First-principles data

DD-r2SCANH gives Cd2GeSiAs4 (space group I-4) (at 1.5 GPa) a calculated smallest direct gap of 1.091 eV.

r2SCAN predicts that tetragonal BiK2OF5 (space group I4mm) has a calculated smallest direct gap of 2.484 eV.

PBEsol0 gives tetragonal GaLi2BO4 (space group I-4) a calculated smallest direct gap of 7.397 eV.

In experiments on unstrained GaN (P63mc), the band gap is 3.39 eV (bulk). HISS gives GaN (shear strain of +6.75% between the [1-100] and [11-20] directions) a calculated smallest direct gap of 4.000 eV, an energy relative to the unstrained cell of 20.20 meV/atom and a shear stress of 8.610 GPa.

HISS gives SnGe2SiO8 (space group P-4) a calculated smallest direct gap of 6.481 eV.

HSE12 predicts that orthorhombic Al2Ga3InAs6 (space group Pmm2) (cell parameters taken from InGa3Al2P6) has a calculated smallest direct gap of 1.894 eV.

As measured, Zn0.75Mg0.25S (alloy, P63mc) has a band gap of 3.95 eV (film, 300 K, optical transmission). HSE06 gives cubic Zn3MgS4 (space group P-43m) a calculated smallest direct gap of 3.595 eV.

HSE06 predicts that monoclinic Cd2Cs2SSe2 (space group C2/m) has a calculated smallest direct gap of 2.328 eV.

PBEsol gives hexagonal CaBaOS (space group P63mc) a calculated smallest direct gap of 3.422 eV.

QSGW gives trigonal PtLaAsO6 (space group P312) (cell parameters taken from LaPtSbO6) a calculated smallest direct gap of 4.999 eV.

Measurements on Zn2SbN3 (alloy, P63mc) find a band gap of 1.55 eV (film, 4.25 K, near-band-edge photoluminescence). rev-vdW-DF2 predicts that orthorhombic Zn2SbN3 (space group Cmc21) (cell parameters taken from Zn2PN3) has a calculated smallest direct gap of 1.151 eV.

HSE06 predicts that glaserite-type V2LuK3O8 has a calculated smallest direct gap of 5.113 eV.

LDA+SOC predicts that tetragonal AgCsI2 (space group P4/nmm) has a calculated smallest direct gap of 1.601 eV.

LDA predicts that rhombohedral YMg2SbO6 (space group R-3) has a calculated smallest direct gap of 3.964 eV.

As measured, unstrained AgCl (Fm-3m) has a smallest direct gap of 5.15 eV. GFN1-xTB (tight binding) gives rock-salt AgCl (-1.6% uniaxial strain parallel to [111]) a calculated smallest direct gap of 3.135 eV.

When ScLaO3 (Pnma) is measured, the band gap is 6.0 eV (onset of optical conductivity). LDA (VWN) predicts that hexagonal ScLaO3 (space group P-6m2) has a calculated smallest direct gap of 1.851 eV.

HSE06 gives tetragonal ZrZnCu2Se4 (space group I-42m) (shear strain of +3% between the [001] and [100] directions) a calculated smallest direct gap of 1.818 eV.

Experiment gives CuPS3 (P42/mnm) at ambient pressure a band gap of 2.2 eV (298 K, UV-vis diffuse reflectance). LDA predicts that tetragonal CuPS3 (space group P42/mnm) (under 6 GPa) has a calculated smallest direct gap of 0.975 eV.

r2SCANh predicts that rhombohedral Pt2RbSe3 (space group R-3m) (cell parameters taken from CsPt2Se3) has a calculated smallest direct gap of 1.809 eV.

revPBE0 predicts that InAl2N3 (space group Imm2) has a calculated smallest direct gap of 3.715 eV.

HSE06 predicts that orthorhombic ZnHg3Se4 (space group Amm2) (under 2 GPa) has a calculated smallest direct gap of 0.366 eV.

r2SCAN+D3(BJ) predicts that monoclinic AlGa2Te3 (space group C2/m) (uniaxial ε_[010] = +2.4%, ε_⊥ = 0) has a calculated smallest direct gap of 1.473 eV.

HSE06 predicts that Ca2Sc2O5 (space group P4/mmm) has a calculated smallest direct gap of 3.833 eV.

HSE06 gives hexagonal WZnN2 (space group P63/mmc) a calculated smallest direct gap of 2.343 eV.